Calculated properties

| formula | symmetry | case | lab value | theory | remark | result |
|---|---|---|---|---|---|---|
| Hg₂STe | P3m1, no. 156 | - | - | PBEsol | - | lowest optical-branch frequency at the BZ center (negative for an imaginary mode) 13.00 cm-1 |
| Ca₄MgTe₄S | Immm, no. 71 | - | - | PBEsol | doubtful: the cell and its end members may not have kept one structure | excess enthalpy over a mechanical mixture of Immm Ca₄MgS₅ and Immm Ca₄MgTe₅ 32.86 meV per atom |
| Nb₂CN | Cmc2₁, no. 36 | - | - | HSE06 | - | computed bandgap 0.00 eV |
| Zr₂MoAu | P4/mmm, no. 123 | +0.75% shear, axes [100] and [001] | - | HSE06 | - | DOS near E_F (about ±0.2 eV) 0.611 states/eV per atom; Fermi-surface average of v_F 4.680 10⁵ m/s; energy difference ΔE with respect to the unstrained lattice -0.102 meV per atom; shear component of the stress tensor 0.028 GPa |
| Ca₂YS₃ | P-3m1, no. 164 | - | - | PBEsol | - | lowest optical-branch frequency at the BZ center (negative for an imaginary mode) 121.2 cm-1; phonon contribution to the basal-plane electrical resistivity at 300 K 22.86 uOhm cm; phonon-induced electrical resistivity in the c direction at 300 K 98.40 uOhm cm; electron-phonon coupling constant λ 0.258; electron mean free path at 300 K 9.176 nm |
| dolomite-type SrMgC₂O₆ | - | +1% biaxial strain parallel to (0001) | - | r2SCAN | - | mean atomic volume 11.6 Å3/atom |
| CaMnSe₂O₈ | C2/m, no. 12 | using the CaMnS₂O₈ cell parameters | - | HSE06 | - | average nearest-neighbor distance ⟨d_NN⟩ 1.723 angstrom; average distance from the Se site to its 4 nearest neighbors 1.627 angstrom |
| monoclinic gallium(III) sulfide | Cc, no. 9 | -1.2% biaxial strain parallel to (001) | unstrained Ga2S3 (γ, F-43m): electronic permittivity 5.8 (298 K, infrared reflectivity) | r2SCAN+D4 | - | mean electronic dielectric constant ε_∞ 5.547; isotropically averaged refractive index n(λ → ∞) 2.355 |
| NaAlSe₂ | I-42d, no. 122 | - | NaAlSe2 (C2/c): volume 24.88 Å³/atom (diffraction) | r2SCAN | - | mean atomic volume 26.2 Å3/atom |
| CdI2-type hafnium disulfide | - | at p = 8 GPa | - | optB88-vdW | - | lowest optical-branch frequency at the BZ center (negative for an imaginary mode) 175.9 cm-1 |
| GeIBr₂ | C2/m, no. 12 | - | - | rVV10 | - | hole effective mass (harmonic mean over directions) 2.127 mₑ; VRH shear modulus G 3.72 GPa; modulus of elasticity (Hill average) 9.99 GPa; Poisson's ratio (Hill) 0.342 |
| Ti₂Ge | I4/mcm, no. 140 | - | - | HSE12s | - | mean atomic volume 15.9 Å3/atom |
| Ba₂ZnH₆ | P-3m1, no. 164 | - | - | PBEsol | - | mean atomic volume 12.8 Å3/atom |
| LuTaSe₄ | P2/c, no. 13 | -3% [010] uniaxial strain | - | PBEsol | - | mean atomic volume 23.4 Å3/atom |
| K₂AgAs | Cmcm, no. 63 | - | - | DD-RSH-CAM | - | computed bandgap 2.03 eV |
| InGa₂SbAs₂ | Cm, no. 8 | - | - | HSE12 | - | computed direct gap E_g,dir 0.847 eV |